Computed values

Q: What does PBE give for CoPt<sub>2</sub>Ni<sub>2</sub> [No. 44]?
A: The calculated band gap is 0.00 eV.

Task: estimate the r2SCAN result for BaGa<sub>2</sub>H<sub>2</sub> [No. 164] (-3% uniaxial strain along [0001]).
Answer: volume 17.1 Å³/atom
Experiment gives unstrained BaGa2H2 (P-3m1) a volume of 17.40 Å³/atom (diffraction).